Simulation summary

formula; space group; case; functional; remark; highest zone-center phonon [cm⁻¹]; experiment
orthorhombic Ti2HfCN2; Imm2; -; DFT-PBEsol; without LO-TO splitting; 664; -
orthorhombic NbNi2; Cmcm; ε_biax = +1.6% in the (001) plane; DFT-PBEsol; without LO-TO splitting; 242; -
NbNiCo4; F-43m; on the lattice of NbRhCo4; DFT-r2SCAN; "doubtful; without LO-TO splitting"; 365; -
tetragonal V2Si; I4/mcm; using the Mo2Si cell parameters; DFT-HSE06; without LO-TO splitting; 459; -
tetragonal Li2RaSiSe4; I-42m; -; DFT-PBEsol; without LO-TO splitting; 406; -
B4N2PAs; P3m1; at 6 GPa; DFT-PBEsol; without LO-TO splitting; 999; -
cubic ZrPdAgSn; F-43m; -; DFT-PBEsol; without LO-TO splitting; 154; -
tetragonal In4GaAs4Sb; I-4m2; ε_biax = -0.75% in the (001) plane; DFT-r2SCAN; without LO-TO splitting; 242; -
orthorhombic GeS2; Fdd2; -0.8% uniaxial strain parallel to [010]; DFT-r2SCAN; without LO-TO splitting; 434; -
orthorhombic ordered Sc0.5In0.5N; Amm2; -; PET-OMAD-S (machine-learned potential); without LO-TO splitting; 564; -
tetragonal SrMoO4; -; ε_biax = +0.75% in the (001) plane; DFT-r2SCAN; without LO-TO splitting; 899; unstrained SrMoO4 (I41/a): highest zone-centre phonon = 886 cm⁻¹ (powder, FT-Raman)
trigonal Ga3Al3N2Sb4; P3m1; -; DFT-r2SCAN; without LO-TO splitting; 700; -
orthorhombic NbRuIrCo; Pmmm; at 6 GPa; DFT (LDA); without LO-TO splitting; 234; -
trigonal LiHgSBr; P3m1; -; DFT-PBEsol; without LO-TO splitting; 331; -
rhombohedral InB4NAs4; R3m; ε_biax = -2.4% in the (10-10) plane; MACE-MPA-0 (machine-learned potential); without LO-TO splitting; 657; -
Na2SnGeCl6; R3; -; DFT-PBEsol; without LO-TO splitting; 267; -
monoclinic Cu2ZnSnSe3Te; Cm; ε_biax = -2.4% in the (001) plane; DFT-r2SCAN; without LO-TO splitting; 227; -
ZrTiSi; P-62m; -; DFT-PBEsol; without LO-TO splitting; 431; -
tetragonal PbCd4SeTe4; I4/mmm; -; PET-MAD-S 1.6 (machine-learned potential); without LO-TO splitting; 124; -
RbCd4P2Sb; R-3m; -; DFT-PBEsol; without LO-TO splitting; 267; -
Ti6O; P-31m; +2% uniaxial strain along [11-20], other dimensions held; DFT-HSE06; without LO-TO splitting; 498; -
tetragonal Cu2ZnPbS4; I-42m; -; DFT-r2SCAN; without LO-TO splitting; 315; -
tetragonal K2NaInF6; I4/m; using the Rb2NaInF6 cell parameters; SevenNet-l3i5 (machine-learned potential); without LO-TO splitting; 453; -
tetragonal Ag2CdPbTe4; I-42m; -; HSEsol; without LO-TO splitting; 155; -